According to SOGGA, monoclinic ordered Sc0.75In0.25N (C2/m, monoclinic) has a computed bandgap energy of 0.88 eV.
According to HSE06, tetragonal MgPt2Al intermetallic (I4/mmm, tetragonal) has a computed bandgap energy of 0.00 eV.
At the vdW-DF-cx level, rhombohedral ZnGaAsS (R3m, rhombohedral) (+0.75% biaxial strain in the (0001) plane) shows a computed bandgap energy of 1.10 eV.
According to evGW0@PBEsol, trigonal scandium indium nitride (Sc2InN3) (P-3m1, trigonal) has a computed bandgap energy of 2.28 eV.
According to GW (G₀W₀@HSE06), tetragonal VSbO5 (P4/nmm, tetragonal) has a computed bandgap energy of 4.30 eV.
According to HSE06, cubic AuAgZnIn intermetallic (F-43m, cubic) has a computed bandgap energy of 0.00 eV.
According to PBEsol, tetragonal CoAg2Cu intermetallic (P4/mmm, tetragonal) has a computed bandgap energy of 0.00 eV.
At the HSE06 level, tetragonal ordered Ir3Si0.5Ge0.5 (I-42m, tetragonal) (+2.25% uniaxial strain along [001]) shows a computed bandgap energy of 0.00 eV.
According to HSE12s+SOC, TaCoGe (P63mc) has a computed bandgap energy of 0.00 eV.
According to TASK, orthorhombic Ag2CdPbSe2Te2 (Fmm2, orthorhombic) has a computed bandgap energy of 0.00 eV.
At the HSE06 level, rhombohedral CsNaLiLaI6 (R3, rhombohedral) shows a computed bandgap energy of 4.39 eV.
At the HSE06 level, monoclinic strontium hafnium oxide (Sr2Hf3O8) (C2/m, monoclinic) (at 3 GPa) shows a computed bandgap energy of 5.96 eV.
At the HSE06 level, tetragonal Al2CS (P-4m2, tetragonal) shows a computed bandgap energy of 1.18 eV.
According to DSH, Ba4Sr2Se3Te3 (P-1) has a computed bandgap energy of 3.00 eV.
According to HISS, monoclinic K2ScSbTe4 (P2/m, monoclinic) has a computed bandgap energy of 1.83 eV.
According to HSE06, tetragonal HfSiO4 (I4_1md, tetragonal) has a computed bandgap energy of 5.10 eV. Experiment gives HfSiO4 (amorphous) a band gap of 6.0 eV.
At the HSE06 level, Ge3Bi2S6 (R3m) shows a computed bandgap energy of 0.00 eV.
At the optB86b-vdW level, tetragonal MgZr2In3 intermetallic (P4/mmm, tetragonal) shows a computed bandgap energy of 0.00 eV.
According to SOGGA11, cubic BNbO4 (F-43m, cubic) has a computed bandgap energy of 4.59 eV.
At the PBEsol level, monoclinic BeAg2I3Br (Cm, monoclinic) shows a computed bandgap energy of 2.34 eV.
At the TM level, δ-Pd2Al3 shows a computed bandgap energy of 0.00 eV.
At the r2SCAN-L level, tetragonal AgCuAl2 intermetallic (I4/mmm, tetragonal) shows a computed bandgap energy of 0.00 eV.
At the PBEsol level, SrCu2In2 (I4/mmm) (on the lattice of SrIr2In2) shows a computed bandgap energy of 0.00 eV.
At the HSE06 level, tetragonal ZrAgAu intermetallic (I4mm, tetragonal) (on the lattice of TiAgAu) shows a computed bandgap energy of 0.00 eV.
According to r2SCAN, hexagonal ordered MoAs0.4P0.6 (P-6m2, hexagonal) has a computed bandgap energy of 0.00 eV.
At the HSEsol level, anti-Ruddlesden-Popper Ca4Sb2O (I4/mmm) shows a computed bandgap energy of 1.54 eV.
At the GW (G₀W₀@r2SCAN) level, hexagonal strontium telluride (SrTe) (P6_3/mmc, hexagonal) (+1.2% uniaxial strain along [11-20]) shows a computed bandgap energy of 3.18 eV. In the lab, unstrained SrTe (Fm-3m) shows a smallest direct gap of 3.6 eV (optical spectroscopy).
At the PBEsol level, TiPdAl (P63/mmc) (-1% biaxial strain in the (0001) plane) shows a computed bandgap energy of 0.00 eV.
According to WC, orthorhombic tungsten phosphide (WP2) (Cmc2_1, orthorhombic) (-2% biaxial strain in the (100) plane) has a computed bandgap energy of 0.00 eV. As measured, unstrained WP2 (Cmc21) has a band gap of 0 eV (a metal, no gap).
According to HSE12s, 1T-VSe2 (P-3m1, trigonal) (-2% uniaxial strain along [0001]) has a computed bandgap energy of 0.00 eV.
According to MS-PBEl, tetragonal PdInAgCu intermetallic (P4mm, tetragonal) (on the lattice of PdAuAgCu) has a computed bandgap energy of 0.00 eV.
At the PBEsol level, hexagonal LiZnSb shows a computed bandgap energy of 0.36 eV.